Simulation summary

Compound  Symmetry  Case  Method  Remark  Result  lab value
ordered Ba0.5Sr0.5HfO3  I-42m  -  SevenNet-0 (machine-learned potential)  -  wavenumber of the lowest-lying optical phonon at the Brillouin zone centre (negative if imaginary) -27.53 cm-1  -
ordered PbS0.5Se0.5  P3m1  -  PET-OMAD-S (machine-learned potential)  -  wavenumber of the lowest-lying optical phonon at the Brillouin zone centre (negative if imaginary) 19.90 cm-1  -
NbMn  R-3m  +1.5% shear strain between [1-100] and [0001]  PBE  -  calculated band gap Eg 0.00 eV  -
copper indium oxide (CuInO2)  P3m1  in the unit cell of CuGaO2  RPBE  -  density of states within about 0.2 eV of the Fermi energy 0.435 states/eV per atom; mean Fermi velocity ⟨vF⟩ 2.132 10⁵ m/s  -
lithium manganese fluoride (Li2MnF5)  C2/c  +2% strain along the [010] axis, no transverse cell relaxation  TPSS  not the ground state  largest single-site spin moment (m_max) 3.197 Bohr magnetons  -
Fe2PI  R-3m  -  PET-OMat-S (machine-learned potential)  -  Voigt–Reuss–Hill shear modulus 42.46 GPa; polycrystalline Young's modulus (Hill) 94.99 GPa; elastic constant C11 129.8 GPa; elastic constant C12 27.03 GPa; elastic constant C13 -3.99 GPa; elastic constant C33 90.05 GPa  -
BiScSTe2  R3m  -  PBE+D3(BJ)  -  bulk modulus 45 GPa  -
tetragonal PbTiO3  -  (110) biaxial strain, ε = -1.2%  PET-MAD-S 1.6 (machine-learned potential)  doubtful: it relaxed to a cell whose proportions differ from the given one's by over 8%  atomic volume 12.8 A^3/atom  unstrained PbTiO3 (P4mm): volume = 12.62 Å³/atom (298 K, diffraction)